PBEsol gives a neutral Mg vacancy defect (site 1 of 2) in Mg6LuSc in P-6m2 (24-atom cell, chemical potentials of the pure elements) a formation energy E_f of 1.49 eV. HSE06@PBE gives the (100) surface of β-Ga2O3 in C2/m (11.9 Å film) an electron affinity χ of 4.37 eV. Experimentally, the (100) surface of Ga2O3 (C2/m) has an electron affinity of 4 eV (single crystal, (100) face, photoemission spectroscopy). PBEsol gives a neutral interstitial N atom in PtAu in R-3m (32-atom host supercell) a DOS within ~0.4 eV of E_F of 0.556 states/eV per atom. SevenNet-l3i5+D3(BJ) (machine-learned potential) gives In5GaSb5As in Cm a bulk modulus K of 43 GPa. PET-OMat-S (machine-learned potential) predicts that Sn3PtSe8 in R-3m has a C44 of 19.39 GPa, a highest Γ-point phonon frequency of the simulation cell of 222.9 cm⁻¹, a polycrystalline Poisson's ratio ν (Hill average) of 0.247, a polycrystalline longitudinal sound velocity of 3.038 km/s, a shear sound speed (polycrystalline) of 1.760 km/s and a Debye temperature Θ_D from the average sound velocity of 193.4 K. PET-OMat-S (machine-learned potential) predicts that rock-salt barium selenide has a cell volume per atom of 37.4 Å³ per atom. As measured, it has a volume of 35.94 Å³/atom (diffraction). PBE+D3(BJ) predicts that an atomically thin sheet of InGaSSe in P-3m1 (2-layer slab) has an average distance from each atom to its closest neighbor of 2.513 angstrom, a thickness between the outermost atoms of 13.11 angstrom and an avg. interlayer spacing of 7.863 angstrom. PBEsol gives a Cd3HgSeTe3(11-20) slab in R3m (6.8 Å thick film) a specific surface energy of 0.26 J m-2. rev-vdW-DF2 predicts that TaPtSe4 in P-3m1 has a DOS within ~0.4 eV of E_F of 0.343 states/eV per atom. PBEsol gives rubidium tin trichloride in P21/m (remark: doubtful) a m_h* (harmonic average over directions) of 0.947 m_e. HSE06 predicts that a neutral Te antisite on the Sb site in a sheet of antimony(III) telluride (35-atom host supercell) (remark: doubtful) has a workfunction of 4.41 eV. TPSS predicts that ordered Mg0.5Cd0.5Te in P-4m2 has a theoretical largest spacing between adjacent energy levels near the Fermi level of 1.761 eV and a theoretical HOMO-LUMO energy gap ΔE_HL of 1.761 eV.